DFT results

- ordered Cs0.5K0.5Br [R-3m, #166], under an applied pressure of 3 GPa: HSE06 (remark: without LO-TO splitting) highest phonon wavenumber at q = 0 (without LO–TO splitting) 146 1/cm
- manganese silicide (MnSi) [Pm-3m, #221]: optB88-vdW volume 11.2 A^3/atom [lab value: MnSi (P213): volume = 11.84 Å³/atom (diffraction)]
- Al6N3PAs2 [P31m]: HSE06 theoretical bandgap 0.00 eV
- molybdenum carbide (MoC) [Cmcm, #63], under an applied pressure of 8 GPa: PET-OMAD-S (machine-learned potential) (remark: without LO-TO splitting) highest phonon wavenumber at q = 0 (without LO–TO splitting) 579 1/cm